First-principles data

Q: What does r2SCAN meta-GGA give for K2Mn(SO4)2·2H2O (No. 2)?
A: The formation energy is -1.64 eV per atom.
In experiments on K2Mn(SO4)2(H2O)2 (phase not stated), the formation enthalpy is -743.7 kcal/mol (298 K).

Task: estimate the r2SCAN+U result for CuCrO2 (R-3m) (remark: the highest of several in any direction; with HSE06's ε∞).
Answer: LO phonon at Γ 771 cm⁻¹

Q: What does PBE+D3 give for Ba3Bi2TeO9 (No. 165)?
A: The lattice constant a is 6.225 Å and the lattice constant c is 14.816 Å.
As measured, Ba3Bi2TeO9 (P-3c1) has a = 6.183, c = 14.864 Å (diffraction).

Task: estimate the vdW-DF2 result for TlHgCl3 (Pnma).
Answer: volume 31.0 Å³ per atom

Task: estimate the optB86b-vdW result for Cs2Ag2TiS4 (No. 132).
Answer: lattice constant a 5.993 Å and lattice constant c 13.596 Å
In the lab, it shows a = 6.024, c = 13.566 Å (153 K, X-ray diffraction).

Q: What does vdW-DF3-opt2 give for Nb2SnC MAX phase (P63/mmc)?
A: The lattice constant a is 3.255 Å and the lattice constant c is 13.776 Å.
Experiment gives Nb2SnC (P63/mmc) a = 3.241, c = 13.802 Å.

Task: estimate the r2SCAN meta-GGA result for chalcopyrite CdSiP2.
Answer: lattice constant a 5.688 Å and lattice constant c 10.481 Å
When it is measured, a = 5.678, c = 10.423 Å (tetragonal).

Task: estimate the r2SCANh result for cubic LiI (remark: of the electrons alone, at long wavelengths).
Answer: refractive index 1.93 and birefringence 0.000
Experimentally, it has a refractive index of 1.955 (at 589 nm, 298 K).

Q: What does r2SCAN+D4 give for Ba (Im-3m)?
A: The lattice constant a is 5.045 Å.
Measurements on it find a = 5.025 Å (293 K).

Task: estimate the r2SCAN meta-GGA result for K2Sn2S5 (C2/c).
Answer: volume 26.8 Å³ per atom

Task: estimate the B3LYP result for monoclinic TlGaSe2 (C2/c) (remark: it relaxed far from the starting structure).
Answer: formation energy -0.72 eV per atom

Task: estimate the rVV10 result for Pr3Ga3Ge2O10S3 (No. 190) (remark: 4f levels left out).
Answer: calculated band gap 2.74 eV

Q: What does B3LYP give for Mn2Mo3O8 (No. 186)?
A: The net magnetic moment is 0.00 μB per atom.

Q: What does HSE06 hybrid DFT give for NdPO4 (No. 14) (remark: 4f levels left out)?
A: The calculated band gap is 7.49 eV.

Task: estimate the r2SCAN meta-GGA result for CsLaP4O12 (No. 4).
Answer: formation energy -2.67 eV per atom

Q: What does BLYP give for MgO (Fm-3m)?
A: The isotropic shear modulus is 113 GPa, the isotropic Young's modulus is 269 GPa, the isotropic Poisson's ratio is 0.192, the elastic constant C11 is 251 GPa, the elastic constant C12 is 93.3 GPa and the elastic constant C13 is 93.3 GPa.
In experiments on it, the shear modulus is 130.8 GPa (periclase, single crystal, 298 K, Hill average from single-crystal moduli), the Young's modulus is 320 GPa (cubic), the Poisson's ratio is 0.175, the C11 is 286 GPa (periclase, single crystal, 298 K) and the C12 is 95.36 GPa.